Computed values

Task: estimate the DFT-HSE06 result for As1 N3 Zn2 (space group Cmc2₁).
Answer: mean atomic volume 11.5 Å³ per atom

Q: What does r2SCAN+rVV10 give for Ac4BiSb3O4 (space group Cm)?
A: The mean atomic volume is 25.8 Å³ per atom.

Task: estimate the DFT-r2SCAN result for Al4ZrN5 (space group R3m).
Answer: mean atomic volume 10.9 Å³ per atom

Q: What does r2SCAN+rVV10 give for SiTeS (space group Cc)?
A: The mean atomic volume is 27.9 Å³ per atom.

Task: estimate the DFT-r2SCAN result for CsKSnF4 (space group Pnma).
Answer: mean atomic volume 21.7 Å³ per atom

Task: estimate the DFT-r2SCAN result for Dy1 O5 Ti2 (space group Pbam) (no spin).
Answer: mean atomic volume 11.5 Å³ per atom

Q: What does DFT-r2SCAN give for F2 H2 K2 Pt1 (space group I4/mmm)?
A: The mean atomic volume is 14.1 Å³ per atom.

Q: What does DFT-r2SCAN give for sodium carbide (space group I4₁/acd)?
A: The mean atomic volume is 17.7 Å³ per atom.
In the lab, Na2C2 (I41/acd) shows a volume of 17.13 Å³/atom (diffraction).

Q: What does r2SCAN+U give for Ce1 Cr1 F6 (space group R-3)?
A: The mean atomic volume is 11.6 Å³ per atom.

Q: What does DFT-r2SCAN give for O4 S2 Zn2 (space group I-42d)?
A: The mean atomic volume is 14.9 Å³ per atom.

Task: estimate the r2SCAN+rVV10 result for KCrTe3 (space group Cmcm).
Answer: mean atomic volume 31.0 Å³ per atom

Q: What does r2SCAN+rVV10 give for Te6 Tl1 Y2 (space group I4/mmm)?
A: The mean atomic volume is 31.5 Å³ per atom.

Q: What does r2SCAN+rVV10 give for Br6 Cd2 Hg1 (space group C2/m)?
A: The mean atomic volume is 29.0 Å³ per atom.

Q: What does DFT-PBE give for CaRhAlSi2 (space group P4/nmm)?
A: The mean atomic volume is 17.9 Å³ per atom.

Task: estimate the r2SCAN+rVV10 result for Br2 Pb1 Zr1 (space group P-3m1).
Answer: mean atomic volume 27.2 Å³ per atom

Task: estimate the r2SCAN+rVV10 result for Cu4 Rb1 S2 Se1 (space group Cmcm).
Answer: mean atomic volume 19.9 Å³ per atom

Q: What does DFT-r2SCAN give for Au2 Ba1 O8 Sr4 (space group I4/mmm)?
A: The mean atomic volume is 15.6 Å³ per atom.

Task: estimate the DFT-PBEsol result for H4 Pt1 Sr2 (space group I4/mmm).
Answer: mean atomic volume 15.5 Å³ per atom

Q: What does DFT-r2SCAN give for C12A7 (space group P1)?
A: The mean atomic volume is 14.6 Å³ per atom.

Task: estimate the r2SCAN+D4 result for tellurium dioxide (space group P2₁/c).
Answer: mean atomic volume 15.0 Å³ per atom
Experiment gives TeO2 (P41212) a volume of 14.70 Å³/atom (diffraction).

Task: estimate the DFT-r2SCAN result for B2 Be1 Nb2 (space group Cmcm).
Answer: mean atomic volume 10.6 Å³ per atom

Q: What does r2SCAN+rVV10 give for Br2 F2 Nb1 (space group Immm)?
A: The mean atomic volume is 21.3 Å³ per atom.

Task: estimate the r2SCAN+rVV10 result for Br4 I1 Rb1 Sn2 (space group I4/mcm).
Answer: mean atomic volume 34.5 Å³ per atom

Task: estimate the DFT-r2SCAN result for Bi(BF4)F2 (space group P1).
Answer: mean atomic volume 13.2 Å³ per atom

Task: estimate the DFT-r2SCAN result for As2 Mg6 O21 V4 (space group C2/m).
Answer: mean atomic volume 12.0 Å³ per atom

Task: estimate the r2SCAN+rVV10 result for Li1 Pb2 Sb1 Te4 (space group R-3m).
Answer: mean atomic volume 31.5 Å³ per atom

Task: estimate the r2SCAN+rVV10 result for As2 Ba1 Pd2 (space group P4/mmm).
Answer: mean atomic volume 21.8 Å³ per atom

Task: estimate the DFT-r2SCAN result for Ge1 Si2 Y2 (space group Immm).
Answer: mean atomic volume 20.7 Å³ per atom

Task: estimate the r2SCAN+rVV10 result for NaCl-type cadmium selenide.
Answer: mean atomic volume 22.6 Å³ per atom
Experiment gives CdSe (P63mc) a volume of 28.05 Å³/atom (diffraction).

Q: What does DFT-r2SCAN give for Al1 La1 Mo1 O6 (space group P312)?
A: The mean atomic volume is 12.7 Å³ per atom.

Task: estimate the DFT-HSE06 result for Li8SnO6 (space group Cm).
Answer: mean atomic volume 9.9 Å³ per atom
As measured, Li8SnO6 (R-3) has a volume of 8.77 Å³/atom (diffraction).

Task: estimate the DFT-r2SCAN result for Pb3 S1 Se3 Tl1 (space group Pm-3m).
Answer: mean atomic volume 28.3 Å³ per atom